First-principles data

When V4CP2N (space group P-3m1) is calculated with LDA+SOC, the density of states within about 0.2 eV of the Fermi level is 0.594 states/eV per atom.

When tetragonal CsHI<sub>2</sub> (space group I4/mcm, #140) is calculated with HSE06, the volume is 44 Å³/atom.

We ran rev-vdW-DF2 on tetragonal SrRh<sub>2</sub>As<sub>2</sub> (strontium rhodium arsenide) (space group I4/mmm, #139) and found that its volume is 20 Å³/atom.

We ran WC on orthorhombic Mg<sub>3</sub>ZnO<sub>4</sub> (magnesium zinc oxide) (space group Cmmm, #65) (ε<sub>biax</sub> = +3.6% in the (001) plane) and found that its theoretical band gap is 2.9 eV.

When hexagonal MgSnS<sub>2</sub> (magnesium tin sulfide) (space group P6<sub>3</sub>mc, #186) is calculated with HSE06, the theoretical smallest direct gap is 2.437 eV.

We ran PBEsol on hexagonal intermetallic ZrCuSn (space group P6<sub>3</sub>mc, #186) (ε<sub>biax</sub> = +0.5% in the (0001) plane) and found that its volume is 18 Å³/atom.

When CaTaNO2 (space group P4mm) is calculated with PBEsol (remark: doubtful), the hole mass (harmonic mean over directions) is 0.592 m_e.

When YZr2Al6 (space group P6/mmm) is calculated with r²SCAN+SOC, the formation energy is -0.5 eV/atom.

We ran r2SCAN on tetragonal intermetallic Cs<sub>2</sub>SrCdBi<sub>2</sub> (space group P-4m2, #115) and found that its density is 5.572 g/cm³, its mean distance to the nearest neighbour is 3.512 Å, its lattice constant a is 5.346 Å, its lattice constant c is 9.215 Å and its mean distance from the Cd site to its 4 nearest neighbours is 3.249 Å.

When Nb3Rh (space group Pm-3n) is calculated with MACE-MPA-0 (machine-learned potential), the volume is 17 Å³/atom. Experimentally, it has a volume of 16.73 Å³/atom (diffraction).

We ran PET-MAD-S 1.6 (machine-learned potential) on GaAlN2 (space group P2/m) and found that its formation energy is -0.8 eV/atom.

When triclinic Au<sub>4</sub>S<sub>4</sub>IBr<sub>3</sub> (space group P1, #1) is calculated with HSE06+D3(BJ), the volume is 25 Å³/atom.

We ran r2SCAN on tetragonal Sn<sub>3</sub>Ge<sub>2</sub>C (space group I-4m2, #119) and found that its density of states within about 0.2 eV of the Fermi level is 0.102 states/eV per atom.

When monoclinic SnRb<sub>2</sub>F<sub>2</sub>Cl<sub>4</sub> (space group C2/m, #12) is calculated with AM05, the lowest optical phonon at the zone centre (negative if imaginary) is -57.40 cm⁻¹.

When cubic Ba<sub>2</sub>ZrTiO<sub>6</sub> (barium zirconium titanium oxide) (space group Fm-3m, #225) (under uniaxial strain of +1.5% in the [111] direction, other dimensions fixed) is calculated with HSE06, the theoretical band gap is 3.8 eV. Experimentally, unstrained Ba2ZrTiO6 (alloy, Pm-3m) has a band gap of 3.3 eV (diffuse reflectance).

We ran PBEsol on orthorhombic intermetallic Mg<sub>4</sub>Sc<sub>4</sub>ZnNi (space group Cmmm, #65) and found that its lowest optical phonon at the zone centre (negative if imaginary) is -42.34 cm⁻¹.

We ran LAK on cubic Yb<sub>4</sub>AgPt<sub>3</sub>Sb<sub>4</sub> (ytterbium silver platinum antimonide) (space group P-43m, #215) (remark: doubtful: it includes the strain energy of another functional's geometry) and found that its formation energy is -1.0 eV/atom.

We ran r²SCAN+D3(BJ) on rhombohedral SiH (space group R-3m, #166) and found that its volume is 16 Å³/atom. Experiment gives SiH (P-3m1) a volume of 17.15 Å³/atom (diffraction).

When tetragonal ScZrTaO<sub>6</sub> (scandium zirconium tantalum oxide) (space group P4<sub>2</sub>nm, #102) (ε<sub>biax</sub> = +1.2% in the (001) plane) is calculated with PBEsol, the energy relative to the unstrained cell is 3.735 meV/atom and the mean in-plane stress, positive in tension is 4.069 GPa.

We ran r²SCAN+D3(BJ) on monoclinic Hf<sub>2</sub>ZrTiS<sub>8</sub> (hafnium zirconium titanium sulfide) (space group Pm, #6) and found that its hole mass (harmonic mean over directions) is 0.752 m_e and its highest zone-centre vibration of the computed cell is 355.5 cm⁻¹.

When Sc2AuIn (space group P4/mmm) (at 1 GPa) is calculated with PBEsol, the density of states within about 0.2 eV of the Fermi level is 0.795 states/eV per atom.

When orthorhombic MoW<sub>2</sub>H<sub>3</sub> (molybdenum tungsten hydride) (space group Cmcm, #63) is calculated with HSE06, the theoretical band gap is 0.0 eV.

When trigonal V<sub>2</sub>HfSSe<sub>5</sub> (space group P3m1, #156) is calculated with mBEEF, the density of states within about 0.2 eV of the Fermi level is 0.372 states/eV per atom, the spin polarisation near the Fermi level is 81.07 % and the largest spin moment on one atom is 1.569 μB.

We ran HSE06 on rhombohedral Sc<sub>3</sub>In<sub>2</sub>Al<sub>2</sub>N<sub>7</sub> (scandium indium aluminum nitride) (space group R-3m, #166) and found that its formation energy is -1.1 eV/atom.